trigonal AgCuSn (P3m1), on the lattice of AgCuAl | GGA-PBEsol | average nearest-neighbor distance: 2.586 Å | mean distance between the tin site and the 12 closest atoms: 2.776 Å
tetragonal Sr₂HfTiO₆ (I4/m) | GGA-PBE (remark: doubtful: it includes the strain energy of another functional's geometry) | E_f: -3.2 eV per atom
monoclinic ordered Sn₀.₅Si₀.₅O₂ (P2₁) | HSE06@PBE | calculated band-gap energy: 4.5 eV
cubic Ti₃Pt (Pm-3n) | GGA-PBEsol (remark: doubtful: it includes the strain energy of another functional's geometry) | E_f: -0.7 eV per atom
tetragonal ZrVTe₈ (P422), -1% uniaxial strain along [110] | PET-OMat-S (machine-learned potential) | average volume per atom: 31 Å³/atom
orthorhombic yttrium monoaluminate (Pnma), -2% uniaxial strain along [001] | GGA-PBEsol | average volume per atom: 10 Å³/atom; vs lab value: unstrained YAlO3 (P63/mmc): volume 12.34 Å³/atom (diffraction)
Mg3EuGe3 (Cmcm) | PBE+U | largest local spin magnetic moment μ_spin: 6.740 μ_B
zinc-blende copper monoxide | MACE-MPA-0 (machine-learned potential) | average volume per atom: 12 Å³/atom; vs lab value: CuO (C2/c): volume 10.13 Å³/atom (diffraction)
monoclinic Sn₂GeSi₃N₈ (Pm), -2.4% uniaxial strain along [001] | mBJ | calculated smallest direct gap: 2.776 eV
monoclinic ordered In₀.₆Ga₀.₄As (Cm) | MACE-MPA-0+D3(BJ) (machine-learned potential) | average volume per atom: 26 Å³/atom
orthorhombic InGa₂P₃ (Imm2), +2% biaxial strain in the (001) plane, other dimensions held | GGA-PBE | calculated band-gap energy: 1.0 eV
monoclinic Zn₂Sn₃O₈ (C2/m), at 3 GPa | GGA-PBEsol | distance from Sn to its farthest first-shell neighbor: 2.117 Å | volume change: -2.332 %